{"compound": "Pt₃Ag₅", "space_group": "R3̄m, No. 166", "method": "EAM (force field)", "elastic tensor component C44 [GPa]": 42.94, "Hill-averaged Poisson ratio": 0.362, "longitudinal wave speed c_L in a polycrystal [km/s]": 4.002, "transverse wave speed c_T in a polycrystalline solid [km/s]": 1.860, "Debye temperature from elastic constants [K]": 250.0}
{"compound": "MgMo₂O₄", "space_group": "Fd3̄m, No. 227", "system": "pressure: 6 GPa", "method": "r²SCAN", "a-axis lattice constant [Å]": 8.448, "density [g/cm³]": 6.173, "average nearest-neighbor distance [Å]": 1.921, "smallest first-neighbour distance of molybdenum [Å]": 2.101, "maximum first-shell Mo–neighbour separation r_max [Å]": 2.101, "relative volume variation [%]": -2.603}
{"compound": "Ba₂ZnF₆", "space_group": "P3̄m1, No. 164", "system": "-0.75% uniaxial strain parallel to [0001]", "method": "BLYP", "calculated band-gap energy [eV]": 6.0}
{"compound": "ScMgPd₆", "space_group": "P4/mmm, No. 123", "method": "PBEsol", "E_form [eV/atom]": -0.7}
{"compound": "Ruddlesden–Popper Sr₃Ti₂O₇", "system": "applied [100]–[001] shear of +0.75%", "method": "PBEsol", "remark": "without LO-TO splitting", "highest phonon wavenumber at q = 0 (without LO–TO splitting) [cm-1]": 683}
{"compound": "Cu₂HgBr₃I", "space_group": "P1, No. 1", "method": "PBEsol", "CBM effective mass [m0]": 0.15}
{"compound": "chalcopyrite ZnSiN₂", "method": "WC", "calculated min. direct gap [eV]": 3.387}
{"compound": "Ge13C", "space_group": "I-4m2", "system": "+2% biaxial strain in the (001) plane", "method": "PET-OMAD-S (machine-learned potential)", "atomic volume [Å^3/atom]": 21}
{"compound": "Mg₂In₂O₅", "space_group": "R3m, No. 160", "system": "+3% uniaxial strain parallel to [0001]", "method": "PET-MAD-S 1.6 (machine-learned potential)", "strain energy [meV per atom]": 6.287, "stress along the uniaxial loading direction (positive for tension) [GPa]": 5.225}
{"compound": "AlPS3Se", "space_group": "P1", "system": "+0.8% biaxial strain in the (001) plane", "method": "PBEsol0", "calculated band-gap energy [eV]": 3.8}
{"compound": "Cu2ZnSnS4", "space_group": "I-42m", "system": "+1.5% uniaxial strain along [100]", "experimental value": "unstrained Cu2ZnSnS4 (I-42m): thermal conductivity = 3 W/(m K) (300 K, measured total conductivity of a poor electrical conductor)", "method": "PET-OMat-S (machine-learned potential)", "direction-averaged lattice contribution to the thermal conductivity at 300 K [W/(m·K)]": 8.401, "in-plane (⊥ c) lattice thermal conductivity at 300 K [W/(m·K)]": 8.891, "c-axis κ_lat at 300 K [W/(m·K)]": 7.419, "average κ_L at 300 K (isotopically pure) [W/(m·K)]": 8.496}
{"compound": "SrPd₂Ga", "space_group": "R3̄m, No. 166", "method": "MACE-MPA-0 (machine-learned potential)", "atomic volume [Å^3/atom]": 23}
{"compound": "ordered Sn₀.₂₅Si₀.₂₅Ge₀.₅", "space_group": "P3m1, No. 156", "system": "+1.5% uniaxial strain parallel to [11̄00]", "method": "PET-OMat-S (machine-learned potential)", "min. optical phonon freq. at Γ (imag. as negative) [cm-1]": 32.49}
{"compound": "MgInGaTe₂S₂", "space_group": "P1, No. 1", "method": "PET-MAD-S 1.6 (machine-learned potential)", "atomic volume [Å^3/atom]": 29}
{"compound": "Ca2PF", "space_group": "Pmmn", "system": "+3% biaxial strain in the (001) plane", "method": "MS1", "atomic volume [Å^3/atom]": 23}
{"compound": "GeSbSe₃", "space_group": "R3̄, No. 148", "method": "SevenNet-0+D3(BJ) (machine-learned potential)", "atomic volume [Å^3/atom]": 26}
{"compound": "SiAsS", "space_group": "P1̄, No. 2", "system": "+2.4% uniaxial strain parallel to [100]", "method": "vdW-DF3-opt1", "calculated min. direct gap [eV]": 1.692}
{"compound": "TlAgSe", "space_group": "P4/nmm, No. 129", "method": "r²SCAN", "hole eff. mass (directional harmonic avg.) [m0]": 0.596}
{"compound": "InGeS₃", "space_group": "C2/m, No. 12", "system": "(001) in-plane biaxial strain of -1%", "method": "rVV10", "min. optical phonon freq. at Γ (imag. as negative) [cm-1]": 28.49}
{"compound": "RuPt", "space_group": "P4/mmm, No. 123", "system": "applied [100]–[001] shear of +3.6%", "method": "PBEsol+DMFT", "largest screened d-shell local moment in the paramagnetic phase [μ_B]": 0.247, "max. d-shell μ_inst [μ_B]": 1.618, "mass enhancement factor": 1.202}
{"compound": "ordered HfSn₀.₅Ge₀.₅O₄", "space_group": "Cmm2, No. 35", "method": "WC", "hole eff. mass (directional harmonic avg.) [m0]": 1.791}
{"compound": "LuAlB₂O₆", "space_group": "R3̄, No. 148", "method": "PET-OMAD-S (machine-learned potential)", "elastic tensor component C44 [GPa]": 71.03, "Hill-averaged Poisson ratio": 0.275, "longitudinal wave speed c_L in a polycrystal [km/s]": 6.927, "transverse wave speed c_T in a polycrystalline solid [km/s]": 3.858, "Debye temperature from elastic constants [K]": 601.1}
{"compound": "BaZn₃Al₄", "space_group": "P4/mmm, No. 123", "system": "in the CaZn₃Al₄ lattice", "method": "HSE06", "calculated band-gap energy [eV]": 0.0}
{"compound": "MgLaRhSi2", "space_group": "I-4m2", "method": "PBEsol", "remark": "doubtful", "orientationally averaged unscreened plasma frequency [eV]": 3.336, "bare in-plane plasma frequency ω_p,ab [eV]": 3.272}